Computed values

crystal & space group & system & method & volume [Å³ per atom] & experiment \\
\hline
ReO3-type WO$_3$ & - & - & PBE & 14.1 & WO3 (P21/c): volume = 13.22 Å³/atom (diffraction) \\
Ge$_3$Si & C2/m & +1.6% equibiaxial strain in (100) & PET-OMAD-S (machine-learned potential) & 22.5 & - \\
ZrHfO$_4$ & Pmmn & uniaxial strain ∥ [100]: +1% & SevenNet-0 (machine-learned potential) & 11.5 & - \\
Zr6FeTeS & P-6 & - & r2SCAN & 19.7 & - \\
ScLaO$_3$ & R3c & - & PBEsol & 13.2 & ScLaO3 (Pnma): volume = 13.31 Å³/atom (diffraction) \\
TiW4 & Fmmm & - & EAM (force field) & 16.2 & - \\
monoclinic ordered Sb$_{2}$S$_{0.5}$Se$_{0.5}$Te$_{2}$ & C2/m & 4 GPa & PBE+D3(BJ) & 26.9 & - \\
hcp Cu & - & under 4.5 GPa & SevenNet-l3i5 (machine-learned potential) & 11.5 & Cu (Fm-3m) at ambient pressure: volume = 11.49 Å³/atom (180 K, diffraction) \\
HgCd$_4$Te$_5$ & Imm2 & - & PBE & 36.4 & - \\
CrNb$_4$TaN$_6$ & P3m1 & uniaxial strain ∥ [11-20]: +1.6% & vdW-DF-cx & 10.4 & - \\
Sn$_3$CdO$_4$ & P4mm & - & rev-vdW-DF2 & 18.0 & - \\
Bi$_2$TeSe & P3m1 & - & rev-vdW-DF2 & 32.3 & - \\
rutile-type CuF$_2$ & P4$_2$/mnm & - & PBEsol & 11.2 & CuF2 (P21/c): volume = 11.57 Å³/atom (diffraction) \\
Cr$_3$MoO$_8$ & Cmmm & under 3 GPa & SevenNet-0 (machine-learned potential) & 10.5 & - \\
Sn$_3$GeSi$_2$N$_8$ & Pm & uniaxial strain ∥ [001]: +2% & PBE & 13.9 & - \\
GaInSeTe & P6$_3$mc & - & PBE+D3(BJ) & 29.5 & - \\
AlGa$_5$As$_6$ & P3m1 & uniaxial strain ∥ [1-100]: -0.8% & PET-OMAD-S (machine-learned potential) & 22.7 & - \\
Cd3Zn3S4Se2 & P3m1 & -1% biaxial strain in the (0001) plane & PET-MAD-S 1.6 (machine-learned potential) & 23.1 & - \\
AlGa$_6$InN$_8$ & P-42m & +1.2% equibiaxial strain in (001) & GFN1-xTB (tight binding) & 13.5 & - \\
Pd & Fm-3m & -2% biaxial strain in the (110) plane & r2SCAN & 14.8 & unstrained Pd (Fm-3m): volume = 14.71 Å³/atom (diffraction) \\
LaMnCo & Imma & -3% biaxial strain in the (001) plane & PET-OMat-S (machine-learned potential) & 17.0 & - \\
Mg2Zn2SiGeO8 & Imm2 & - & MACE-MPA-0 (machine-learned potential) & 10.3 & - \\
Nb$_2$Hf$_3$N$_5$ & R-3m & uniaxial strain ∥ [1-100]: -0.5% & PBEsol & 11.0 & - \\
VTi2ZrN4 & P2/m & - & PET-OMat-S (machine-learned potential) & 10.1 & - \\